Calculated properties

* alpha-germanium telluride, pressure: 2 GPa: PBEsol elastic constant C33 74.22 GPa, elastic constant C44 55.38 GPa, Poisson's ratio (Hill average) 0.208, longitudinal speed of sound in a polycrystal 4.058 km/s, transverse speed of sound in a polycrystal 2.465 km/s, elastic Debye temperature 276.6 K; vs observed: GeTe (R3m) at ambient pressure: Poisson's ratio = 0.27 (resonant ultrasound spectroscopy at room temperature), longitudinal speed of sound = 2.98 km/s (polycrystal, 300 K, resonant ultrasound), transverse speed of sound = 1.8 km/s (polycrystal, resonant ultrasound spectroscopy); GeTe (trigonal, distorted NaCl, R3m) at ambient pressure: Debye temperature = 205 K (calorimetric, three-dimensional Debye fit, 50 K to room temperature)
* ordered Mg0.75Zn0.25O (P4/mmm, tetragonal): PBEsol elastic constant C33 284.7 GPa, elastic constant C44 125.9 GPa, Poisson's ratio (Hill average) 0.229, longitudinal speed of sound in a polycrystal 8.365 km/s, transverse speed of sound in a polycrystal 4.959 km/s, elastic Debye temperature 773.1 K
* ordered In0.5Ga0.5N (P-4m2, tetragonal), uniaxial strain ∥ [001]: +2.4%: PBEsol elastic constant C33 232.4 GPa, elastic constant C44 102.9 GPa, energy relative to the unstrained cell 2.816 meV/atom, Poisson's ratio (Hill average) 0.296, longitudinal speed of sound in a polycrystal 6.176 km/s, transverse speed of sound in a polycrystal 3.326 km/s
* Al2NP (P-4m2): PBEsol elastic constant C33 160.9 GPa, elastic constant C44 84.03 GPa, Poisson's ratio (Hill average) 0.294, Vickers hardness (empirical estimate) 8.964 GPa, longitudinal speed of sound in a polycrystal 8.556 km/s, transverse speed of sound in a polycrystal 4.618 km/s
* Ge2SiC (P-4m2, tetragonal), uniaxial strain ∥ [001]: -3%: PBEsol elastic constant C33 200.2 GPa, elastic constant C44 96.43 GPa, energy relative to the unstrained cell 7.468 meV/atom, uniaxial stress, positive in tension -4.805 GPa, Poisson's ratio (Hill average) 0.238, longitudinal speed of sound in a polycrystal 6.738 km/s
* ScGaN2 (R3m): PBEsol elastic constant C33 295.0 GPa, elastic constant C44 31.25 GPa, Poisson's ratio (Hill average) 0.349, longitudinal speed of sound in a polycrystal 7.058 km/s, transverse speed of sound in a polycrystal 3.397 km/s, elastic Debye temperature 486.0 K
* HfSiC2 (P3m1): PBEsol elastic constant C33 235.5 GPa, elastic constant C44 43.70 GPa, Poisson's ratio (Hill average) 0.340, longitudinal speed of sound in a polycrystal 5.858 km/s, transverse speed of sound in a polycrystal 2.888 km/s, elastic Debye temperature 410.1 K
* HfTi2C2N (P-3m1, trigonal): PBEsol elastic constant C33 522.8 GPa, elastic constant C44 206.2 GPa, Drude plasma energy (mean over directions) 5.109 eV, Drude plasma energy (in the basal plane) 5.251 eV, Drude plasma energy (along c) 4.813 eV, resistivity times mean free path, ρλ (mean over directions) 12.89 10⁻¹⁶ Ω m²
* La2Se3 (P-3m1): PBEsol elastic constant C33 46.09 GPa, elastic constant C44 34.93 GPa, Poisson's ratio (Hill average) 0.358, longitudinal speed of sound in a polycrystal 3.516 km/s, transverse speed of sound in a polycrystal 1.656 km/s, elastic Debye temperature 180.8 K; vs observed: La2Se3 (Th3P4-defect structure, I-43d): Debye temperature = 347 K
* L10 PdAu (P4/mmm): PBEsol elastic constant C33 226.0 GPa, elastic constant C44 74.68 GPa, Drude plasma energy (mean over directions) 6.578 eV, Drude plasma energy (in the basal plane) 6.795 eV, Drude plasma energy (along c) 6.121 eV, resistivity times mean free path, ρλ (mean over directions) 9.136 10⁻¹⁶ Ω m²
* Co2ZrSi2 (I4/mmm), at 20 GPa: PBEsol elastic constant C33 469.5 GPa, elastic constant C44 159.4 GPa, Poisson's ratio (Hill average) 0.278, longitudinal speed of sound in a polycrystal 8.127 km/s, transverse speed of sound in a polycrystal 4.510 km/s, elastic Debye temperature 651.4 K
* brucite (MgH2O2), pressure: 6 GPa: PBE+D3(BJ) elastic constant C33 144.3 GPa, elastic constant C44 47.00 GPa, Poisson's ratio (Hill average) 0.236; vs observed: MgH2O2 (brucite, trigonal, P-3m1) at ambient pressure: C33 = 46.3 GPa (single crystal, 300 K, Brillouin scattering), C44 = 21.7 GPa (single crystal, 300 K, Brillouin scattering)
* TaW2N3 (P-6m2): PBEsol elastic constant C33 747.4 GPa, elastic constant C44 144.8 GPa, Drude plasma energy (mean over directions) 6.076 eV, Drude plasma energy (in the basal plane) 6.391 eV, Drude plasma energy (along c) 5.391 eV, resistivity times mean free path, ρλ (mean over directions) 7.954 10⁻¹⁶ Ω m²
* GaBP2 (P-4m2), -0.5% biaxial strain in the (001) plane: PBEsol elastic constant C33 235.3 GPa, elastic constant C44 101.0 GPa, energy relative to the unstrained cell 0.679 meV/atom, mean in-plane stress, positive in tension -1.178 GPa, Poisson's ratio (Hill average) 0.217, longitudinal speed of sound in a polycrystal 7.789 km/s
* TiAl2Ru3 (P4/mmm, tetragonal): PBEsol elastic constant C33 370.8 GPa, elastic constant C44 99.08 GPa, Drude plasma energy (mean over directions) 6.082 eV, Drude plasma energy (in the basal plane) 6.216 eV, Drude plasma energy (along c) 5.806 eV, resistivity times mean free path, ρλ (mean over directions) 7.598 10⁻¹⁶ Ω m²
* AlB2-type zirconium diboride (P6/mmm, hexagonal): PBEsol elastic constant C33 450.4 GPa, elastic constant C44 262.7 GPa, Poisson's ratio (Hill average) 0.136, longitudinal speed of sound in a polycrystal 9.607 km/s, transverse speed of sound in a polycrystal 6.234 km/s, elastic Debye temperature 942.1 K; vs observed: C33 = 436 GPa (single crystal, 300 K, rectangular parallelepiped resonance), C44 = 248 GPa (hexagonal), Poisson's ratio = 0.15 (hexagonal), Debye temperature = 585 K
* ordered In0.5Al0.5N (R-3m, rhombohedral): PBEsol elastic constant C33 470.0 GPa, elastic constant C44 121.1 GPa, Poisson's ratio (Hill average) 0.241, longitudinal speed of sound in a polycrystal 7.628 km/s, transverse speed of sound in a polycrystal 4.458 km/s, elastic Debye temperature 674.3 K